At the PET-OMAD-S (machine-learned potential) level, tetragonal Ca₂Li₅Al₂ [P4/mmm] shows a mean atomic volume of 22.7 Å^3/atom. At the SOGGA level, orthorhombic Zr₃Ir₄Ge₄ [Immm] shows a calculated E_gap of 0.00 eV. According to WC, YCuNiGe2 [I-4m2] has a near-Fermi-level density of states (DOS, window half-width ≈ 0.2 eV) of 0.388 states/eV per atom. At the SevenNet-0 (machine-learned potential) level, rhombohedral HfTa₃Nb₃C₇ [R3m] shows a bulk modulus B_0 of 295 GPa. At the r2SCAN meta-GGA level, monoclinic La₄IrO₇ [C2/m] (pressure: 6 GPa) shows a near-Fermi-level density of states (DOS, window half-width ≈ 0.4 eV) of 0.205 states/eV per atom. According to r2SCAN meta-GGA, monoclinic TaNb₂Mo₈ [C2/m] (+2% equibiaxial strain in (001), other strain components zero) has a mean nearest-neighbour (NN) spacing of 2.740 angstrom, a shortest Nb–X distance (X in the first shell) of 2.780 angstrom and a first-shell Nb bond distance (max.) of 3.235 angstrom. According to r²SCAN+D3(BJ)-ATM, hexagonal MoGe₂ [P6₂22] (ε_biax = +1.5% in the (0001) plane) has an E(ε) − E(0) of 6.556 meV atom⁻¹ and a mean in-plane stress σ_∥ (positive = tensile) of 4.551 GPa. According to OFR2, tetragonal Cu₂HgSiS₄ [I4̄2m] (pressure: 4 GPa) has an electron effective mass m* of 0.17 m_0. According to r²SCAN+D3(BJ), hexagonal WNb₂S₆ [P6̄m2] has a unit-cell parameter a of 3.274 angstrom, a lattice parameter c of 18.71 angstrom, a ρ_calc of 5.374 g/cc, a mean nearest-neighbour (NN) spacing of 2.446 angstrom, a shortest S–X distance (X in the first shell) of 2.428 angstrom and a first-shell S bond distance (max.) of 2.460 angstrom. At the HSE06 hybrid DFT level, orthorhombic CdCoF₅ [Immm] (+1.2% shear, axes [010] and [001]) shows a mean nearest-neighbour (NN) spacing of 1.933 angstrom, a shortest Co–X distance (X in the first shell) of 1.833 angstrom and a first-shell Co bond distance (max.) of 1.959 angstrom. According to TASK, hexagonal AgCuSe [P6₃/mmc] has a near-Fermi-level density of states (DOS, window half-width ≈ 0.2 eV) of 0.034 states/eV per atom. According to TM, rhombohedral NiO [R3̄m] (uniaxial strain ∥ [11̄00]: +1.5%) (remark: doubtful) has an electron effective mass m* of 1.00 m_0. At the HSE06 hybrid DFT level, rhombohedral W₃Ru₂ [R3̄m] shows a near-Fermi-level density of states (DOS, window half-width ≈ 0.2 eV) of 0.538 states/eV per atom. At the HSE06 hybrid DFT level, orthorhombic CrRu₃ [Pmm2] shows a near-Fermi-level density of states (DOS, window half-width ≈ 0.2 eV) of 0.682 states/eV per atom and a mean Fermi speed of 5.610 10⁵ m/s. According to r2SCAN meta-GGA, monoclinic InFe₅S₈ [C2/m] has a near-Fermi-level density of states (DOS, window half-width ≈ 0.4 eV) of 0.506 states/eV per atom, a spin polarization P close to the Fermi level of -28.45 % and a highest spin magnetic moment among all atomic sites of 1.526 μ_B. At the HSE06+D3 level, orthorhombic C₃H₂₀N₄S₁₀ [Fmm2] shows an electron effective mass m* of 0.98 m_0. According to PBEsol+SOC, monoclinic Pt₂Co₃Ni₂Al₇ [P2/m] (+3% shear, axes [010] and [100]) has a near-Fermi-level density of states (DOS, window half-width ≈ 0.4 eV) of 0.518 states/eV per atom, a highest spin magnetic moment among all atomic sites of 0.530 μ_B and a largest single-atom μ_orb (magnitude) of 0.022 μ_B. At the HSE06 hybrid DFT level, L21 Ni₂CuSn (uniaxial strain ∥ [110]: +1%) shows a calculated E_gap of 0.00 eV. Measurements on Sb (amorphous) find a band gap of 0.1 eV. According to HSEsol, Sb [Im-3m] has a calculated E_gap of 0.00 eV. At the DFT-LDA level, RuPt [Pm-3m] (on the lattice of RuAl) shows a near-Fermi-level density of states (DOS, window half-width ≈ 0.2 eV) of 1.137 states/eV per atom and a mean Fermi speed of 4.786 10⁵ m/s. According to DFT (PBEsol), hexagonal TiAgGa [P6₃/mmc] (ε_biax = +0.5% in the (0001) plane) has a mean atomic volume of 16.0 Å^3/atom. According to PET-OMAD-S (machine-learned potential), triclinic CuGaClBr₃ [P1] has a bulk modulus B_0 of 8 GPa. According to MACE-MPA-0 (machine-learned potential), cubic HfPdRuGa [F4̄3m] has a Voigt–Reuss–Hill shear modulus of 30.87 GPa, a Hill-averaged Young's modulus of 87.55 GPa, an elastic modulus C11 of 188.7 GPa, an elastic modulus C12 of 172.6 GPa, an elastic modulus C44 of 69.11 GPa and a Poisson's ratio (Voigt–Reuss–Hill average) of 0.418. According to DFT (PBEsol), orthorhombic ZrTi₅AlP₂ [Amm2] has a ΔH_f of -0.73 eV/atom. According to PET-OMat-S+D3(BJ) (machine-learned potential), monoclinic Ga₅N₂P₂As [C2] (ordered, space group C2) has a bulk modulus B_0 of 101 GPa. At the LDA (VWN) level, AuGaS2 [I-42d] shows a calculated E_gap of 0.00 eV. According to PET-OMAD-S (machine-learned potential), orthorhombic AgZn₅ [Cmmm] has a ΔH_f of -0.03 eV/atom. At the SevenNet-0 (machine-learned potential) level, tetragonal Fe₂AuPdNi₄ [P4/mmm] shows a lowest Γ-point phonon frequency excluding acoustic modes (imaginary reported as negative) of 65.28 1/cm. When RbYbSe2 (R-3m) is measured, a = 4.137, c = 23.643 Å (single crystal, 200 K, single-crystal X-ray diffraction). At the DFT (PBEsol) level, rhombohedral RbYbSe₂ [R3̄m] shows a ρ_calc of 6.034 g/cc, a mean nearest-neighbour (NN) spacing of 2.957 angstrom, a unit-cell parameter a of 4.105 angstrom, a lattice parameter c of 23.56 angstrom and a mean distance d_avg of the 6 nearest atoms from the Yb site of 2.819 angstrom. In the lab, NaSbS2 (P-1) shows a volume of 23.95 Å³/atom (diffraction). According to DFT (PBEsol), monoclinic NaSbS₂ [C2/c] has a mean atomic volume of 23.0 Å^3/atom. At the DFT (PBEsol) level, hexagonal CrSnO₂ [P6₃/mmc] (spin-parallel state) shows a net magnetic moment μ of 0.75 μB per atom. At the HSE06+D3(BJ) level, monoclinic NbOBrI₂ [C2/m] shows a calculated smallest direct gap of 1.457 eV.